How well do first-principles methods describe SmN (Fm-3m)?

### Formation energy
| source | value | notes |
|---|---|---|
| DFT (PBE) | -1.455 eV/atom | calculated |
| r²SCAN+rVV10 | -1.823 eV/atom | calculated |
| r2SCAN meta-GGA | -1.732 eV/atom | calculated |
| expt. | -330 kJ/mol, or -1.71 eV/atom | formation enthalpy, rock salt |

### Volume
| source | value | notes |
|---|---|---|
| r2SCAN meta-GGA | 16.22 Å³/atom | calculated |
| DFT (PBEsol) | 15.24 Å³/atom | calculated |
| r²SCAN+rVV10 | 16 Å³/atom | calculated |
| MACE-MPA-0 (machine-learned potential) | 16.31 Å³/atom | calculated |
| DFT (PBE) | 16.28 Å³/atom | calculated |
| expt. | 16.08 Å³/atom | diffraction |
| expt. | 15.89 Å³/atom | diffraction |

### Density
| source | value | notes |
|---|---|---|
| DFT (PBE) | 8.38 g/cm³ | calculated |
| DFT (PBEsol) | 8.956 g/cm³ | calculated |
| r²SCAN+rVV10 | 8.53 g/cm³ | calculated |
| r2SCAN meta-GGA | 8.42 g/cm³ | calculated |
| expt. | 8.5 g/cm³ | cubic, theoretical (fully dense) density |

### Lattice constant a
| source | value | notes |
|---|---|---|
| DFT (PBEsol) | 4.958 Å | calculated |
| expt. | 5.048 Å | NaCl type |
| expt. | 5.048 Å | powder X-ray diffraction |

### Net moment
| source | value | notes |
|---|---|---|
| DFT (PBEsol) | 2.5 μB/atom | calculated |
| r²SCAN+SOC | 2.49 μB/atom | calculated |
| optB86b-vdW+U | 2.5 μB/atom | calculated |
| HSE06 hybrid DFT | 2.5 μB/atom | calculated |
| HISS | 2.5 μB/atom | calculated |
| r2SCAN meta-GGA | 2.5 μB/atom | calculated |
| DFT-LDA | 2.5 μB/atom | calculated |
| expt. | 0.0175 μB/atom | roughly, with spin and orbital parts nearly cancelling |